{"formula": "Si2Ge3", "sg": "R3m", "case": "at 3 GPa", "xc": "HSE06", "calculated smallest direct gap [eV]": 1.619}
{"formula": "C₈H₁₀FNO", "sg": "P1̄, triclinic", "xc": "mTASK", "calculated smallest direct gap [eV]": 3.919}
{"formula": "Cu₃Sc₃SiSe₈", "sg": "P4̄, tetragonal", "xc": "HSE06", "calculated smallest direct gap [eV]": 2.556}
{"formula": "Pb₄MgSeTe₄", "sg": "I4/mmm, tetragonal", "xc": "vdW-DF-cx", "calculated smallest direct gap [eV]": 0.977}
{"formula": "KNaNb₂O₆", "sg": "Amm2, orthorhombic", "xc": "SCAN0", "calculated smallest direct gap [eV]": 5.027}
{"formula": "C₈H₁₀N₂", "sg": "P2₁/c, monoclinic", "case": "at p = 8 GPa", "xc": "HISS", "calculated smallest direct gap [eV]": 7.452, "hole mass (harmonic mean over directions) [m_e]": 1.116}
{"formula": "M'-type YTaO₄", "case": "strained +3.6% in shear between [010] and [001]", "xc": "HSE06", "calculated smallest direct gap [eV]": 6.101, "hole mass (harmonic mean over directions) [m_e]": 1.908, "energy relative to the unstrained cell [meV/atom]": 3.150, "shear stress [GPa]": 2.283, "measured": "unstrained YTaO4 (C2/c): optical gap = 5.0 eV (single crystal, absorption edge from Tauc plots of polarized transmittance)"}
{"formula": "C4H7BrINO2", "sg": "Cc", "xc": "ωB97X", "calculated smallest direct gap [eV]": 8.709}
{"formula": "RbInTe", "sg": "Cmcm, orthorhombic", "case": "using the KInTe cell parameters", "xc": "HSE06", "calculated smallest direct gap [eV]": 0.512}
{"formula": "C₄H₁₂Cl₆O₄Ta₂", "sg": "P1̄, triclinic", "xc": "DD-RSH-CAM", "calculated smallest direct gap [eV]": 6.512}
{"formula": "WMo₂Se₆", "sg": "P6̄m2, hexagonal", "case": "+3% isotropic strain within the (0001) plane", "xc": "r2SCAN", "calculated smallest direct gap [eV]": 1.154}
{"formula": "RbKCdO₂", "sg": "I4mm, tetragonal", "case": "+1.5% isotropic strain within the (001) plane", "xc": "r2SCANh", "calculated smallest direct gap [eV]": 2.769, "median energy of the optical transitions [eV]": 7.100}
{"formula": "double perovskite Sr₂CoNbO₆", "sg": "Fm3̄m, cubic", "xc": "MGGAC", "calculated smallest direct gap [eV]": 2.317}
{"formula": "MgCd3Hf4N8", "sg": "C2", "case": "on the lattice of MgZn3Hf4N8", "xc": "TM", "calculated smallest direct gap [eV]": 2.140}
{"formula": "YLuH2O2S2", "sg": "Pm", "case": "+2.4% biaxial strain in the (001) plane", "xc": "LDA", "calculated smallest direct gap [eV]": 2.860}
{"formula": "C40 CrSi2", "sg": "P6222", "xc": "LDA", "calculated smallest direct gap [eV]": 0.506, "measured": "smallest direct gap = 0.67 eV (optical absorption)"}
{"formula": "2H-CuAlO₂", "sg": "P6₃/mmc, hexagonal", "case": "+2.4% strain along [112̄0], no Poisson relaxation", "xc": "GW (G₀W₀@PBEsol)", "calculated smallest direct gap [eV]": 3.184}
{"formula": "NaAgZnSnS₄", "sg": "I4̄, tetragonal", "case": "+1% isotropic strain within the (100) plane", "xc": "DD-r2SCANH", "calculated smallest direct gap [eV]": 2.396}
{"formula": "CsAlS2", "sg": "C2/c", "case": "-1.5% uniaxial strain along [010]", "xc": "evGW0@r2SCAN", "calculated smallest direct gap [eV]": 5.665}
{"formula": "Cs₂CeCl₆", "sg": "P3̄m1, trigonal", "xc": "HSE06", "calculated smallest direct gap [eV]": 3.397, "shear modulus (Hill average) [GPa]": 4.86, "Young's modulus (Hill average) [GPa]": 12.80, "elastic constant C11 [GPa]": 22.43, "elastic constant C12 [GPa]": 8.75, "elastic constant C13 [GPa]": 6.67}
{"formula": "Rb3RhH6", "sg": "Fm-3m", "xc": "WC", "calculated smallest direct gap [eV]": 2.905}
{"formula": "Zn2SSe", "sg": "R3m", "case": "at 4.5 GPa", "xc": "HSE06@PBE", "calculated smallest direct gap [eV]": 2.769}
{"formula": "Ag₂CdGeS₃Se", "sg": "Cm, monoclinic", "xc": "HSEsol", "calculated smallest direct gap [eV]": 1.361, "hole mass (harmonic mean over directions) [m_e]": 0.389}
{"formula": "Zn₃CdHgSeTe₄", "sg": "Pm, monoclinic", "case": "uniaxial [010] strain of -1.5%", "xc": "HSE06", "calculated smallest direct gap [eV]": 0.763}